First-principles data

compound; symmetry; case; functional; result; measured
inverse perovskite Ba3PbO; Pm-3m; -; PBE; energy of formation -1.4 eV per atom; -
rocksalt CaSe; Fm3̄m; under an applied pressure of 1.5 GPa; HSE06; calculated smallest direct gap 4.047 eV; CaSe (Fm-3m) at ambient pressure: smallest direct gap 4.9 eV